DFT results

[revPBE] LiMgAuSn [F-43m]: volume per atom = 19 Å³/atom; vs measured: volume 16.89 Å³/atom (diffraction)
[r2SCAN] BiPd [P21/c]: volume per atom = 21 Å³/atom; vs measured: BiPd (P63/mmc): volume 22.04 Å³/atom (diffraction)
[r²SCAN+D4] Se [P3121] (remark: doubtful: it relaxed to a cell whose proportions differ from the given one's by over 8%): volume per atom = 27 Å³/atom; vs measured: volume 27.26 Å³/atom (diffraction)
[rev-vdW-DF2] AgLi₇O₄ [Cm]: volume per atom = 9 Å³/atom